Computed values

Co2SiO4 (space group Fd-3m, #227) was studied in GGA-PBE, where its mass per unit volume equals 5.133 g cm⁻³, its average nearest-neighbor distance equals 1.787 Å, its cell length a equals 8.160 Å and its average distance from Si to its 4 nearest neighbors equals 1.661 Å. Experiment gives it a density of 5.17 g/cm³ (spinel) and a = 8.138 Å (γ (spinel), 300 K, X-ray diffraction).
Sn2MoNbS5Se3 (space group Cm, #8) was studied in rev-vdW-DF2, where its mass per unit volume equals 4.950 g cm⁻³, its average nearest-neighbor distance equals 2.498 Å, its cell length a equals 24.26 Å, its lattice constant b equals 3.542 Å, its length of lattice vector c equals 6.665 Å and its lattice angle β of the conventional cell equals 105.3 degrees.
Within r²SCAN, Cd4Se3S (space group P-43m) is found to have a mass per unit volume of 5.326 g cm⁻³, an average nearest-neighbor distance of 2.599 Å, a cell length a of 6.074 Å, an average distance from S to its 4 nearest neighbors of 2.567 Å and an average distance from Se to its 4 nearest neighbors of 2.652 Å.
Na2GeO3 (space group Cmc2_1, #36) was studied in GGA-PBE, where its mass per unit volume equals 3.194 g cm⁻³, its average nearest-neighbor distance equals 1.949 Å, its cell length a equals 10.96 Å, its lattice constant b equals 6.314 Å, its length of lattice vector c equals 5.007 Å and its average distance from Ge to its 4 nearest neighbors equals 1.791 Å. In experiments on Na2GeO3 (Cmc21), the density is 3.31 g/cm³ (orthorhombic) and a = 10.845, b = 6.224, c = 4.918 Å (diffraction, on the paper's own axes).
Within GGA-PBEsol, Al2KRbF8 (space group Cmmm, #65) is found to have a mass per unit volume of 3.402 g cm⁻³, an average nearest-neighbor distance of 1.978 Å, a cell length a of 7.191 Å, a lattice constant b of 7.191 Å, a length of lattice vector c of 6.240 Å and an average distance from K to its 8 nearest neighbors of 2.876 Å.
spinel Al2CdS4 was studied in r²SCAN, where its mass per unit volume equals 3.584 g cm⁻³, its average nearest-neighbor distance equals 2.442 Å, its cell length a equals 10.30 Å and its average distance from S to its 4 nearest neighbors equals 2.448 Å. Measurements on it find a density of 3.65 g/cm³ (spinel, high-pressure phase, made at 4.5 GPa and 400 C, X-ray density) and a = 10.24 Å (spinel, phase made at high pressure).
Within r²SCAN, WTaO4 (space group P-42_1m, #113) is found to have a mass per unit volume of 10.29 g cm⁻³, an average nearest-neighbor distance of 1.995 Å, a cell length a of 4.931 Å, a length of lattice vector c of 5.691 Å and an average distance from Ta to its 6 nearest neighbors of 2.065 Å.
Within GGA-PBEsol, W2TiHfO8 (space group P1, #1) is found to have a mass per unit volume of 9.626 g cm⁻³, an average nearest-neighbor distance of 2.014 Å, a cell length a of 4.933 Å, a lattice constant b of 4.963 Å, a length of lattice vector c of 5.213 Å and an average distance from Hf to its 7 nearest neighbors of 2.113 Å.
L12 PtPd3 was studied in GGA-PBE, where its mass per unit volume equals 13.93 g cm⁻³, its average nearest-neighbor distance equals 2.788 Å, its cell length a equals 3.943 Å, its average distance from Pt to its 12 nearest neighbors equals 2.788 Å and its average distance from Pd to its 12 nearest neighbors equals 2.788 Å.
Al3In5Te8 (space group C2, #5) was studied in r²SCAN, where its mass per unit volume equals 5.426 g cm⁻³, its average nearest-neighbor distance equals 2.774 Å, its cell length a equals 12.07 Å, its lattice constant b equals 7.011 Å, its length of lattice vector c equals 12.12 Å and its lattice angle β of the conventional cell equals 90.10 degrees.
TiGe3O8 (space group Immm) was studied in GGA-PBE, where its mass per unit volume equals 5.439 g cm⁻³, its average nearest-neighbor distance equals 1.911 Å, its cell length a equals 5.868 Å, its lattice constant b equals 6.384 Å, its length of lattice vector c equals 6.418 Å and its average distance from Ge to its 6 nearest neighbors equals 1.925 Å.
Ta2N (space group P-31m, #162) was studied in GGA-PBEsol, where its mass per unit volume equals 15.86 g cm⁻³, its average nearest-neighbor distance equals 2.138 Å, its cell length a equals 5.267 Å, its length of lattice vector c equals 4.917 Å and its average distance from Ta to its 3 nearest neighbors equals 2.146 Å. In the lab, Ta2N (P-31m) shows a = 5.255, c = 4.919 Å (trigonal). In the lab, Ta2N (hexagonal L'3, P63/mmc) shows a density of 15.86 g/cm³ (X-ray density).
SrBaO20 (space group P422, #89) was studied in PBE+D3(BJ), where its mass per unit volume equals 3.026 g cm⁻³, its average nearest-neighbor distance equals 1.400 Å, its cell length a equals 5.729 Å, its length of lattice vector c equals 9.111 Å, its average distance from Ba to its 8 nearest neighbors equals 2.776 Å and its average distance from Sr to its 8 nearest neighbors equals 2.625 Å.
Within GGA-PBE, In3ScN4 (space group Pm-3m, #221) is found to have a mass per unit volume of 7.287 g cm⁻³, an average nearest-neighbor distance of 2.332 Å, a cell length a of 4.665 Å, an average distance from Sc to its 6 nearest neighbors of 2.332 Å and an average distance from In to its 6 nearest neighbors of 2.332 Å.
Within LDA, Zn4MgCdSe6 (space group P3m1, #156) is found to have a mass per unit volume of 5.238 g cm⁻³, an average nearest-neighbor distance of 2.445 Å, a cell length a of 4.004 Å, a length of lattice vector c of 19.92 Å, an average distance from Zn to its 4 nearest neighbors of 2.432 Å and an average distance from Mg to its 4 nearest neighbors of 2.506 Å.
Ta3Nb3PN5 (space group C2) was studied in GGA-PBE, where its mass per unit volume equals 10.80 g cm⁻³, its average nearest-neighbor distance equals 2.222 Å, its cell length a equals 4.226 Å, its lattice constant b equals 10.57 Å, its length of lattice vector c equals 6.650 Å and its lattice angle β of the conventional cell equals 107.3 degrees.